When Co3Ru (P-6m2) is calculated with SevenNet-0 (machine-learned potential), the volume is 11.9 Å³/atom. When Si5Ge3C2 (Cm) is calculated with AM05, the calculated band gap is 0.00 eV. When hexagonal Hf3Ta3GeSi2 (P-62m, #189) is calculated with HSE06, the formation energy is -0.60 eV/atom. We ran MACE-MPA-0 (machine-learned potential) on cubic ZnCdAl4O8 (F-43m, #216) (at 8 GPa) and found that its volume is 9.9 Å³/atom. We ran LAK on WC-type zirconium monotelluride (+2.4% uniaxial strain along [11-20]) and found that its calculated band gap is 0.00 eV. When tetragonal Co5Al4Si (P4/mmm, #123) is calculated with r2SCAN (remark: doubtful), the spin polarisation near the Fermi level is 56.44 %. We ran HSE06 on trigonal Li2MoF6 (lithium hexafluoromolybdate(IV)) (P312, #149) and found that its magnetic moment is 0.22 μB/atom. When rhombohedral Pb5SSe2Te2 (R3m, #160) is calculated with r2SCAN, the hole mass (harmonic mean over directions) is 0.159 m_e and the energy relative to the R-3m order with 29% unlike pairs is -0.084 meV/atom. We ran PBEsol on tetragonal W3MoO12 (I4mm, #107) and found that its onset of strong absorption (10 per μm) is 1.890 eV and its refractive index at 193 nm is 1.506. When hexagonal RhAs (rhodium monoarsenide) (P63/mmc, #194) is calculated with LDA, the formation energy is -0.40 eV/atom. When monoclinic CoPSe (cobalt phosphoselenide) (P21/c, #14) is calculated with HSEsol, the calculated smallest direct gap is 1.478 eV. When orthorhombic ZrIrSi (Pnma, #62) is calculated with WC (remark: doubtful: it includes the strain energy of another functional's geometry), the formation energy is -1.16 eV/atom. We ran vdW-DF-C09 on AlH3 (R-3c) (at 5 GPa) and found that its hole mass (harmonic mean over directions) is 0.928 m_e. When CoNi3 (Pmmn) is calculated with PBEsol, the density of states within about 0.2 eV of the Fermi level is 1.284 states/eV per atom, the spin polarisation near the Fermi level is -75.74 % and the largest spin moment on one atom is 1.848 μB. In the lab, CoNi3 (Fm-3m) shows an ordered moment of 1.9 μB (for Co, neutron diffraction). When Ag4Zn2SnSiO8 (P1) (-2.4% biaxial strain in the (100) plane, other dimensions held) is calculated with evGW0@r2SCAN, the calculated band gap is 1.59 eV. We ran LDA on monoclinic ScInAl2O6 (Cm, #8) (remark: doubtful: it includes the strain energy of another functional's geometry) and found that its formation energy is -3.09 eV/atom. When tetragonal Ta2Mo3 (I4/mmm, #139) is calculated with HSEsol, the volume is 16.0 Å³/atom. When monoclinic BaMg2Si2O7 (C2/c, #15) is calculated with HSE06, the calculated band gap is 6.38 eV. We ran r2SCAN on orthorhombic MnFeSn (Pnma, #62) (-2.4% biaxial strain in the (001) plane) and found that its magnetic moment is 1.87 μB/atom. We ran evGW@r2SCAN on cubic strontium titanate (Pm-3m, #221) (+2.4% biaxial strain in the (111) plane, other dimensions held) and found that its calculated band gap is 4.06 eV. Experimentally, unstrained SrTiO3 (Pm-3m) has a band gap of 3.2 eV (bulk). When tetragonal PbSiAs2 (I-42d, #122) is calculated with vdW-DF-cx, the volume is 25.0 Å³/atom. When tetragonal Nb3MoRu2 (P4/mmm, #123) (-1% biaxial strain in the (001) plane) is calculated with BEEF-vdW, the volume is 16.2 Å³/atom. When Be2Si2P3As (C2) is calculated with r2SCAN, the formation energy is -0.41 eV/atom. We ran r2SCAN on monoclinic Cd2Zn8Se3STe6 (Pm, #6) and found that its electron effective mass is 0.12 m_e. When monoclinic Cu4Zn2SiGeS8 (C2, #5) (+3% uniaxial strain along [010]) is calculated with r2SCAN, the electron effective mass is 0.25 m_e. When monoclinic Mg3WN4 (C2/m, #12) is calculated with PBEsol, the volume is 12.0 Å³/atom. When monoclinic Ba2Ag2HfS5 (C2/m, #12) is calculated with r2SCAN+rVV10, the calculated smallest direct gap is 0.997 eV. When orthorhombic MgZrO3 (magnesium zirconate) (Amm2, #38) is calculated with TASK, the onset of strong absorption (10 per μm) is 6.459 eV, the reflectance at 589 nm is 8.124 %, the refractive index at 589 nm is 1.797, the extinction coefficient at 589 nm is 0.000, the refractive index at 193 nm is 2.437 and the extinction coefficient at 193 nm is 0.129. When sellaite (magnesium fluoride) (+3% biaxial strain in the (110) plane, other dimensions held) is calculated with DD-r2SCANH, the calculated smallest direct gap is 13.22 eV. When unstrained MgF2 (P42/mnm) is measured, the band gap is 12.4 eV (reflectance). We ran r2SCAN on tetragonal Co4ZnIn3 (P4/mmm, #123) and found that its density of states within about 0.2 eV of the Fermi level is 0.549 states/eV per atom, its shear modulus (Hill average) is 76.74 GPa, its Young's modulus (Hill average) is 198.4 GPa, its elastic constant C11 is 226.2 GPa, its elastic constant C12 is 127.0 GPa and its elastic constant C13 is 125.0 GPa. When orthorhombic TiNbRh6Tl4 (Cmmm, #65) is calculated with HSE06, the formation energy is -0.36 eV/atom. When rhombohedral Au3NbS3Se (R3m, #160) (on the lattice of Ag3NbS3Se) is calculated with LDA, the electron effective mass is 0.25 m_e.